Calculated properties

We ran r2SCAN+D3(BJ) on HfSeH2 in R-3m, rhombohedral (-1% equibiaxial strain in (0001)) and found that its wavenumber of the lowest-lying optical phonon at the Brillouin zone centre (negative if imaginary) is 45.98 1/cm.

We ran PET-MAD-S 1.6 (machine-learned potential) on chalcostibite CuSbS2 in Pnma, orthorhombic (-0.5% equibiaxial strain in (001)) and found that its lattice thermal conductivity at 300 K, averaged over x, y and z is 2.723 W/m·K and its average lattice thermal conductivity of the isotopically pure crystal at 300 K is 2.731 W/m·K. Experiment gives unstrained CuSbS2 (Pnma) a thermal conductivity of 1.5 W/(m K) (300 K).

When BaRhCoP2 in I-4m2 is calculated with HSE06, the wavenumber of the lowest-lying optical phonon at the Brillouin zone centre (negative if imaginary) is 92.57 1/cm.

When FeAlSr6O2 in Fm-3m, cubic is calculated with PBEsol, the wavenumber of the lowest-lying optical phonon at the Brillouin zone centre (negative if imaginary) is -36.09 1/cm.

When Ru3NbTaZr in P4mm, tetragonal is calculated with r²SCAN, the c-axis resistivity–mean free path product is 7.695 10⁻¹⁶ Ω m².

We ran optPBE-vdW on Au3RhTi4 in I4/mmm, tetragonal and found that its computed energy band gap is 0.00 eV.

When Ag2PdY3 in P4/mmm, tetragonal is calculated with r²SCAN, the average volume per atom is 23.0 Å^3/atom.

We ran PBEsol on La2Co2AlSi in P4mm (remark: without LO-TO splitting) and found that its highest Γ-point phonon frequency is 365 1/cm.

When Bi3SbO2Se4 in Cm, monoclinic is calculated with r²SCAN (remark: without LO-TO splitting), the highest Γ-point phonon frequency is 543 1/cm.

When Sn2SiS3Se3 in P3m1, trigonal is calculated with DD-r2SCANH, the computed smallest direct gap is 1.966 eV.

We ran TPSSh on MgCaAsH in P4/nmm, tetragonal and found that its computed smallest direct gap is 1.875 eV.

We ran LDA on CdBe5Te6 in P31m, trigonal and found that its electron band mass is 0.24 m0.

When RbCdPO4 in I-4 is calculated with MACE-MPA-0+D3(BJ) (machine-learned potential), the average volume per atom is 19.2 Å^3/atom.

We ran HSE06 on SnNi3N in Pm-3m, cubic (+1.5% equibiaxial strain in (111)) and found that its electronic density of states near the Fermi level (within about 0.2 eV) is 0.407 states/eV per atom, its strain energy per atom is 2.291 meV/atom and its mean biaxial stress (tension positive) is 2.424 GPa.

When Y6Pt3Al2Ga in C2 is calculated with PBEsol, the E_form is -0.86 eV atom⁻¹.

We ran PET-MAD-S 1.6+D3(BJ) (machine-learned potential) on Zn2PAt in I-42d, tetragonal and found that its C44 is 27.48 GPa, its Poisson's ratio (Voigt–Reuss–Hill average) is 0.308, its polycrystalline longitudinal elastic wave velocity vl is 3.480 km/s, its transverse wave speed cT in a polycrystalline solid is 1.834 km/s and its θD^el is 205.9 K.

We ran LDA on PtMn2W in P4/mmm, tetragonal (uniaxial [110] strain of +1.6%, laterally clamped) and found that its net magnetization is 0.38 Bohr magnetons per atom.

When ZrMoSi4C6 in Pmm2 is calculated with r²SCAN, the electronic density of states near the Fermi level (within about 0.4 eV) is 0.185 states/eV per atom.

When SnNiPtLa in R3m, rhombohedral is calculated with r²SCAN, the E_form is -0.74 eV atom⁻¹.

We ran r²SCAN on wurtzstannite SnZnCu2Se4 and found that its max. Γ phonon freq. (computed cell) is 231.8 1/cm.

We ran HSE06 on HgRu3SiGe in I4/mmm, tetragonal and found that its electronic density of states near the Fermi level (within about 0.4 eV) is 0.389 states/eV per atom, its Hill-averaged shear modulus GH is 78.46 GPa, its isotropic Young's modulus in the Voigt–Reuss–Hill (VRH) scheme is 210.2 GPa, its C11 is 347.4 GPa, its C12 is 210.3 GPa and its C13 is 134.4 GPa.

When Ti2N2O in I4/mmm, tetragonal is calculated with r²SCAN, the mass density is 3.295 g/cm^3, the average distance from each atom to its closest neighbor is 1.884 angstrom, the a-axis lattice constant is 3.765 angstrom, the lattice parameter c is 9.936 angstrom and the mean Ti-site bond distance (CN = 5) is 1.962 angstrom.

When Zn4HfZr3 in P4/mmm, tetragonal is calculated with PBEsol, the C33 is 154.9 GPa, the C44 is 80.49 GPa, the Poisson's ratio (Voigt–Reuss–Hill average) is 0.313, the polycrystalline longitudinal elastic wave velocity vl is 4.756 km/s, the transverse wave speed cT in a polycrystalline solid is 2.480 km/s and the θD^el is 317.0 K.

When Ta2GaAlCa2O10 in C2, monoclinic is calculated with r²SCAN, the E_form is -3.13 eV atom⁻¹.

We ran MACE-MPA-0 (machine-learned potential) on PtHfSi in Imm2, orthorhombic and found that its Hill-averaged shear modulus GH is 65.89 GPa, its isotropic Young's modulus in the Voigt–Reuss–Hill (VRH) scheme is 177.3 GPa, its total energy with respect to the F-43m structure is -46.55 meV/atom, its Poisson's ratio (Voigt–Reuss–Hill average) is 0.345, its polycrystalline longitudinal elastic wave velocity vl is 4.585 km/s and its transverse wave speed cT in a polycrystalline solid is 2.229 km/s.

When B4PAs2Sb in R3m, rhombohedral ((11-20) biaxial strain, ε∥ = +1%, ε⊥ = 0) is calculated with GFN1-xTB (tight binding) (remark: without LO-TO splitting), the highest Γ-point phonon frequency is 744 1/cm.

When L12 Pt3Fe in Pm-3m, cubic (+1.6% equibiaxial strain in (001)) is calculated with MVS (remark: not the ground state), the electronic density of states near the Fermi level (within about 0.2 eV) is 0.611 states/eV per atom, the ⟨vF⟩ is 4.402 10⁵ m/s, the spin polarization near the Fermi level is -53.86 % and the max. atomic spin moment ms is 3.527 μ_B. In the lab, unstrained Pt3Fe (Cu3Au type, Pm-3m) shows an ordered moment of 3.3 μB (for Fe, 0 K, saturation moment).

When Ti3TaAl2N2 in P3m1 is calculated with PBEsol, the bulk modulus B0 is 179 GPa.

When PtLa2Ge in Amm2, orthorhombic is calculated with PBEsol (remark: without LO-TO splitting), the highest Γ-point phonon frequency is 155 1/cm.

When La2InGa3Al4 in Amm2 (+1.6% uniaxial strain along [001], other dimensions held) is calculated with SevenNet-l3i5 (machine-learned potential) (remark: without LO-TO splitting), the highest Γ-point phonon frequency is 262 1/cm.

When V2TiC2 in Immm, orthorhombic is calculated with SevenNet-l3i5 (machine-learned potential) (remark: without LO-TO splitting), the highest Γ-point phonon frequency is 676 1/cm.

When HgZn3Ca4As4 in P1, triclinic is calculated with PBEsol (remark: doubtful), the average ε∞ is 13.34 and the isotropically averaged refractive index n(λ → ∞) is 3.653.